Simulation summary

ordered Zr0.5Ti0.5O2 [#115] by LDA → volume 10.1 Å³ per atom
Co2NiSn2S2 [#12], -1.5% biaxial strain in the (001) plane by MACE-MPA-0 (machine-learned potential) → volume 15.5 Å³ per atom
2H-WSe2 [#194], +3.6% biaxial strain in the (0001) plane by optB88-vdW → volume 22.6 Å³ per atom; vs measured: unstrained WSe2 (P63/mmc): volume = 20.26 Å³/atom (diffraction)
Hf2WTi2C5 [#160], +0.75% uniaxial strain along [1-100] by PBE → volume 11.2 Å³ per atom
GeBr4 [P-43m], +4.5% biaxial strain in the (001) plane by rev-vdW-DF2 → volume 37.7 Å³ per atom; vs measured: unstrained GeBr4 (P21/c): volume = 34.68 Å³/atom (93 K, diffraction)
ordered Ge0.25Si0.75O2 [#12], -1% biaxial strain in the (010) plane by r2SCAN → volume 8.0 Å³ per atom
Ge2TiSiN4 [I-4] by PBE → volume 13.6 Å³ per atom
ZnPt [#221] by r2SCAN+rVV10 → volume 14.0 Å³ per atom; vs measured: ZnPt (P4/mmm): volume = 14.40 Å³/atom (diffraction)